monoclinic AlAs5Ga2In2 (Cm) | DFT-PBEsol | formation energy from the elements -0.28 eV atom⁻¹
orthorhombic ordered Hf0.5Zr0.5N (Pmmn) | DFT-PBE | DOS within ~0.2 eV of E_F 0.259 states/eV per atom
TaTiNb2C2 (P3m1), W substituting for Ti (site 1 of 2), 25% W | DFT-PBE | lattice constant a 3.112 Å | c-axis lattice parameter 19.75 Å | average distance from the dopant site to its 3 nearest neighbors 2.137 Å | relative change in mean atomic volume -0.276 %
tetragonal In3Sn (I4/mmm) | DFT (LDA) (remark: doubtful: it includes the strain energy of another functional's geometry) | formation energy from the elements 0.06 eV atom⁻¹
Al3AsSb2 (P3m1), Ge substituting for Sb (site 2 of 2), 25% Ge | DFT-PBEsol | lattice constant a 4.174 Å | c-axis lattice parameter 10.38 Å | average distance from the dopant site to its 4 nearest neighbors 2.521 Å | relative change in mean atomic volume -3.296 %
hexagonal O2Pt (P63mc) | PBE0@PBE | calculated VBM–CBM gap 3.59 eV [observed: O2Pt (P-3m1): band gap = 1.8 eV (nanostructure, quoted from Jin et al.)]
wurtzite CdO (P63mc) | DFT-r2SCAN | calculated occupied-unoccupied gap 0.160 eV
GaS, neutral point defect S_{Ga} in a sheet, cell size N_atoms = 36 | DFT-HSE06 (remark: doubtful) | conduction band minimum below the vacuum level 5.67 eV
monoclinic GaNbSi2 (P21), (0 0 1) surface, 15.0 Å thick film | DFT-PBE | work function φ 4.60 eV
monoclinic K2Se3 (Cc), point defect As_{Se} (5-fold site), substitution level 1/18 | DFT-PBEsol | lattice constant a 7.514 Å | b lattice parameter 10.43 Å | c-axis lattice parameter 7.500 Å | average distance from the dopant site to its 2 nearest neighbors 2.389 Å | relative change in mean atomic volume 0.703 %
Hg, slab model of the (101) surface, ~12 Å thick | DFT-PBE (remark: doubtful) | work function φ 2.65 eV
PtS4Sn, isolated sheet | DFT-r2SCAN | IP 6.37 eV
cubic Au5W3 (Im-3m) | DFT-r2SCAN | volume 16.8 Å³/atom
orthorhombic IrO4W (Cmmm), (1 0 0) surface, 6.5 Å thick film | DFT-PBEsol | average nearest-neighbour interatomic distance 1.925 Å | film thickness (nucleus to nucleus) 6.283 Å | separation of the closest pair of atoms 1.801 Å
monoclinic ordered AlAs0.5Sb0.5 (P2), point defect Sn_{Al} (site 2 of 2), substitution level 1/12 | PBEsol+D3 | calculated maximum gap around the Fermi energy 0.541 eV | calculated occupied-unoccupied gap 0.000 eV
Ga2Al4As3Sb3 (Pm) | DFT-PBEsol | formation energy from the elements -0.22 eV atom⁻¹
tetragonal O4SiZr (I41/amd), (1 1 0) surface, 4.6 Å thick film | DFT-PBEsol | calculated VBM–CBM gap 3.98 eV [observed: bulk O4SiZr (body-centred tetragonal, I41/amd): band gap = 6.5 eV (approximate)]
Ge7C (Cm), (010) surface, 7.6 Å film | DFT-PBEsol | average nearest-neighbour interatomic distance 2.203 Å | film thickness (nucleus to nucleus) 7.051 Å | separation of the closest pair of atoms 1.892 Å
cubic Ni (Fm-3m), (1 1 0) surface, 4.9 Å thick film | DFT-PBEsol | DOS within ~0.2 eV of E_F 2.095 states/eV per atom | spin polarization near E_F -83.83 % | maximum local spin moment 0.727 μB
monoclinic HfO4V (P21), (0 0 1) surface, 9.9 Å thick film | DFT-HSE06 (remark: doubtful: the step to a band edge, which was taken from another method's bands, may not hold here) | conduction band minimum below the vacuum level 2.23 eV
θ-NTa, (11-20) surface, 8.8 Å thick film | PW91 (remark: doubtful: it includes the strain energy of another functional's geometry) | surface energy 3.09 J m⁻²
hexagonal In2MgN4Ti (P-6m2) | PET-OMAD-S (machine-learned potential) | elastic constant C44 80.60 GPa | Hill-averaged Poisson ratio 0.352 | longitudinal sound velocity v_l (polycrystalline) 6.257 km s⁻¹ | transverse wave speed c_T in a polycrystalline solid 2.988 km s⁻¹ | Debye temperature from elastic constants 423.5 K
tetragonal As2BaFe2 | PET-OMat-S (machine-learned potential) | volume 20.1 Å³/atom [observed: volume = 20.43 Å³/atom (293 K, diffraction)]
CuZnO2 (Pmma), neutral Cu-on-Zn antisite, 32-atom cell | DFT-PBEsol | DOS within ~0.4 eV of E_F 0.329 states/eV per atom